Calculated properties

When orthorhombic antiperovskite Ba$_3$GeO is calculated with r2SCAN+rVV10, the computed bandgap is 0.44 eV. Measurements on it find a band gap of 0.58 eV (orthorhombic inverse perovskite, ceramic, 300 K, diffuse reflectance). When Na1 O4 Rb2 V1 in I$\bar{4}$ is calculated with DFT-r2SCAN, the computed bandgap is 4.31 eV. When Co2 Mn2 O3 S1 in C2 is calculated with DFT-r2SCAN, the computed bandgap is 0.62 eV. When Ir1 Nd2 P2 in P6$_3$/mmc is calculated with DFT-r2SCAN (remark: 4f levels left out), the computed bandgap is 0.00 eV. We ran DFT-HSE06 on Ga2 Na2 Se3 in C2/m and found that its computed bandgap is 2.13 eV. We ran r2SCAN+U on Mg3 Ni1 O4 in I4/mmm and found that its computed bandgap is 4.09 eV. We ran DFT-PBEsol on TlAgHgTeSe in Pnma and found that its computed bandgap is 0.30 eV. When potassium fluoride in F$\bar{4}$3m is calculated with DFT-HSE06, the computed bandgap is 7.03 eV. As measured, KF (NaCl structure, Fm-3m) has a band gap of 11.0 eV (approximate value).